formula & symmetry & system & functional & remark & result & experiment \\
\hline
MgZn$_5$O$_6$ & C222 & +1.6% equibiaxial strain in (010), other strain components zero & PET-OMAD-S (machine-learned potential) & - & energy relative to the unstrained structure 5.231 meV atom⁻¹; mean in-plane stress σ$_∥$ (positive = tensile) 4.320 GPa & - \\
Au (gold) & - & -1.5% (111) biaxial strain & rSCAN & - & near-Fermi-level density of states (DOS, window half-width ≈ 0.2 eV) 0.269 states/eV per atom; ⟨v$_F$⟩ 14.33 10⁵ m/s; mean in-plane stress σ$_∥$ (positive = tensile) -2.382 GPa & - \\
C$_5$H$_7$I$_2$N$_5$ & Pnma & - & rVV10 & doubtful & harmonic average of the effective mass of holes over crystal directions 3.246 m_0 & - \\
monoclinic benzene (C6H6) & P21/c & at 1.5 GPa & rVV10 & without LO-TO splitting & ω$_{max}$(Γ) 3131 cm^-1 & - \\
PbBi$_2$ZrO$_6$ & R3 & - & DFT-r2SCAN & - & formation energy -2.0 eV per atom & - \\
NbAs (niobium arsenide) & I4$_1$md & shear strain of +0.75% between the [100] and [001] directions & HSE03 & - & calculated energy gap 0.0 eV & unstrained NbAs (I41md): band gap = 0 eV (metallic, no gap) \\
NpAs$_2$ (neptunium diarsenide) & P4/nmm & - & DFT-PBEsol & - & cell length a 3.908 Å; c 7.913 Å; mass density 10.63 g/cm³; mean nearest-neighbour distance 2.798 Å & a = 3.962, c = 8.115 Å (ZrSiS type) \\
VMn$_2$ & Fd$\bar{3}$m & - & BLYP & - & near-Fermi-level density of states (DOS, window half-width ≈ 0.2 eV) 1.885 states/eV per atom & - \\
body-centered cubic palladium & - & - & EAM (force field) & - & V/N 15 A^3/atom & Pd (Fm-3m): volume = 14.71 Å³/atom (diffraction) \\
Y$_3$Tl & Pm$\bar{3}$m & - & PET-OMat-S (machine-learned potential) & - & lowest optical-branch frequency at the BZ center (negative for an imaginary mode) 80.78 cm^-1 & - \\
MnSnCl6 & P312 & - & DFT-PBEsol & not the ground state & net magnetic moment μ 0.6 μB per atom & - \\
Pt6InSb & P4/mmm & on the lattice of Ni6InSb & DFT-r2SCAN & - & mean nearest-neighbour distance 2.607 Å; mean bond length between the Pt site and its 12 nearest neighbours 2.609 Å & - \\
In$_4$Al$_2$P$_3$Sb$_2$As & R3 & - & PBEsol0 & - & calculated energy gap 1.1 eV & - \\
C3H20Cl2N2O5Pt & P-1 & at 0.5 GPa & DD-r²SCANH & - & calculated energy gap 5.7 eV & - \\
TaZrSTe3 & P3m1 & - & rVV10 & - & lowest optical-branch frequency at the BZ center (negative for an imaginary mode) 22.78 cm^-1 & - \\
CoRh$_6$Au & P4/mmm & - & DFT-PBEsol & not the ground state & mass density 13.30 g/cm³; mean nearest-neighbour distance 2.627 Å; cell length a 5.383 Å; c 3.763 Å; mean bond length between the Au site and its 12 nearest neighbours 2.717 Å & - \\